MgLaAu2Zn2 (P-3m1)
functional: vdW-DF-C09
average volume per atom: 19.6 Å³/atom

TaZrCrRu (P4mm)
functional: HSE06 hybrid DFT
average volume per atom: 16.3 Å³/atom

CdO4Sc2 (P-42m, #111)
functional: B3LYP
average volume per atom: 17.0 Å³/atom

PbGe5SiC (Pmm2)
functional: GFN1-xTB (tight binding)
average volume per atom: 22.5 Å³/atom

Cd5HgSe2Te4 (C2)
functional: r²SCAN+D3(BJ)-ATM
average volume per atom: 32.6 Å³/atom

GaZn3Zr2 (Pmm2, #25)
functional: SevenNet-0 (machine-learned potential)
average volume per atom: 17.5 Å³/atom

Mg2RuIn3 (R-3m)
functional: OFR2
average volume per atom: 20.6 Å³/atom

Hf4O9Sn (C2, #5)
functional: MACE-MPA-0 (machine-learned potential)
average volume per atom: 16.3 Å³/atom

B2 CoGa (Pm-3m), +2% uniaxial strain along [001]
functional: DFT-LDA
average volume per atom: 11.1 Å³/atom
measured: unstrained CoGa (Pm-3m): volume = 11.98 Å³/atom (diffraction)

AcScTeO6 (P312), -1% uniaxial strain along [0001]
functional: revTPSS
average volume per atom: 14.8 Å³/atom

Ta4Pt3 (P6/mmm)
functional: EAM (force field)
average volume per atom: 17.4 Å³/atom

MgMo2O4 (Fd-3m, #227), 9 GPa
functional: BLYP
average volume per atom: 11.2 Å³/atom

Cd5MgTe7Zn (R3m, #160)
functional: r2SCAN meta-GGA
average volume per atom: 34.1 Å³/atom

AgInO8Te2 (C2/m, #12)
functional: SevenNet-0 (machine-learned potential)
average volume per atom: 17.1 Å³/atom

paramontroseite O2V, under biaxial strain of -2.4% in the (010) plane
functional: r2SCAN meta-GGA
average volume per atom: 10.1 Å³/atom
measured: unstrained O2V (Pnma): volume = 11.21 Å³/atom (diffraction)

IrO4Rb4 (C2/m, #12)
functional: r2SCAN meta-GGA
average volume per atom: 21.4 Å³/atom

CuNi2Si (I4/mmm, #139)
functional: r2SCAN meta-GGA
average volume per atom: 10.7 Å³/atom

AlB2N3 (P3m1, #156), 4.5 GPa
functional: r²SCAN0
average volume per atom: 7.2 Å³/atom

2H-S2Sn, under uniaxial strain of +2.4% in the [11-20] direction
functional: r²SCAN+D3(BJ)
average volume per atom: 23.2 Å³/atom

InPSeSn (P3m1, #156)
functional: rev-vdW-DF2
average volume per atom: 28.0 Å³/atom

SnGe6C (Cm)
functional: r²SCAN+SOC
average volume per atom: 21.0 Å³/atom

CoTi2 (I4/mmm, #139)
functional: r²SCAN+rVV10
average volume per atom: 14.3 Å³/atom
measured: CoTi2 (Fd-3m): volume = 12.70 Å³/atom (diffraction)

Br5CsInRb (Pmmm, #47)
functional: HSE06 hybrid DFT
average volume per atom: 41.6 Å³/atom

NiAl (Pmmn)
functional: DFT (PBEsol)
average volume per atom: 11.9 Å³/atom
measured: NiAl (Pm-3m): volume = 11.96 Å³/atom (diffraction)

NiSi (Fm-3m, #225)
functional: BEEF-vdW
average volume per atom: 13.4 Å³/atom
measured: NiSi (Pnma): volume = 12.10 Å³/atom (diffraction)

As2PSc6Se3 (C2/m, #12), under uniaxial strain of +2.4% in the [100] direction
functional: OFR2
average volume per atom: 19.9 Å³/atom

N2OTaY (Ima2, #46)
functional: r2SCAN meta-GGA
average volume per atom: 12.4 Å³/atom

Cd3Se2Te2Zn (Amm2, #38)
functional: Stillinger-Weber (force field)
average volume per atom: 29.3 Å³/atom

AuC4CuRb2 (Pmmm, #47), 1 GPa
functional: r2SCAN meta-GGA
average volume per atom: 24.3 Å³/atom

Nb2Sb3Ta (Imm2, #44)
functional: HISS
average volume per atom: 20.6 Å³/atom

Ga2AlAsSb2 (P3m1), +2.25% uniaxial strain along [0001]
functional: DFT-LDA
average volume per atom: 26.6 Å³/atom

Ta7Cr (Cmmm)
functional: DFT (PBEsol)
average volume per atom: 16.9 Å³/atom